First-principles data

According to r2SCAN+rVV10, Ag3ZnO4 (R-3m) has a mean atomic volume of 18 A^3/atom.
At the DFT-PBEsol level, LaHf$_6$N$_9$ (P$\bar{3}$1m) shows a mean atomic volume of 14 A^3/atom.
At the DFT-r2SCAN level, Ti3H (P-3m1) shows a mean atomic volume of 13 A^3/atom.
According to DFT-r2SCAN, LiAu$_{14}$Zn$_{10}$In$_3$ (P1) has a mean atomic volume of 17 A^3/atom.
According to DFT-r2SCAN, RuCu (R$\bar{3}$m) has a mean atomic volume of 13 A^3/atom.
At the optB88-vdW level, InRhS$_3$ (R3m) shows a mean atomic volume of 21 A^3/atom.
At the DFT-r2SCAN level, Rb3MnRh2Sn5O16 (P-1) shows a mean atomic volume of 17 A^3/atom.
According to DFT-r2SCAN, CaMgGe (Pnma) has a mean atomic volume of 23 A^3/atom.
At the DFT-r2SCAN level, ZnIn$_4$As$_4$Te (I$\bar{4}$) shows a mean atomic volume of 28 A^3/atom.
According to DFT-r2SCAN, CaEr$_3$Ir$_7$Si$_7$ (P4/nmm) has a mean atomic volume of 17 A^3/atom.
At the DFT-r2SCAN level, Cs2Zr11Al3Sb2 (I4/mmm) shows a mean atomic volume of 26 A^3/atom.
At the DFT-HSE06 level, TiSi$_2$O$_6$ (Ibam) shows a mean atomic volume of 15 A^3/atom.
According to DFT-r2SCAN, Cd$_2$Ta$_2$O$_7$ (Fd$\bar{3}$m) has a mean atomic volume of 13 A^3/atom. Experimentally, it has a volume of 12.71 Å³/atom (diffraction).
At the DFT-HSE06 level, NaBa$_4$Cu$_3$S$_4$F$_4$ (P$\bar{4}$2m) shows a mean atomic volume of 20 A^3/atom.
At the DFT-r2SCAN level, Cu$_2$GaAlTe$_4$ (I$\bar{4}$) shows a mean atomic volume of 27 A^3/atom.
According to rev-vdW-DF2, WTeSe (C2/m) has a mean atomic volume of 24 A^3/atom.
At the r2SCAN+D4 level, ZnSiO$_2$(OH)$_2$ (Pc) shows a mean atomic volume of 10 A^3/atom.
According to r2SCAN+rVV10, Rb$_4$Hf$_{11}$Te$_{24}$ (P$\bar{3}$1m) has a mean atomic volume of 39 A^3/atom.
According to DFT-r2SCAN, CuSc$_2$Hf$_2$N$_5$ (R$\bar{3}$m) has a mean atomic volume of 12 A^3/atom.
At the r2SCAN+rVV10 level, BiB$_3$O$_6$ (C2) shows a mean atomic volume of 11 A^3/atom. Measurements on it find a volume of 11.13 Å³/atom (diffraction).
At the r2SCAN+rVV10 level, Ge4Se3S (R3m) shows a mean atomic volume of 22 A^3/atom.
At the DFT-r2SCAN level, Lu2N (P63/mmc) shows a mean atomic volume of 19 A^3/atom.
At the DFT-r2SCAN level, LaTc$_4$Ge$_2$ (Cmmm) shows a mean atomic volume of 18 A^3/atom.
At the r2SCAN+U level, CdNiPd$_3$O$_8$ (R$\bar{3}$m) shows a mean atomic volume of 13 A^3/atom.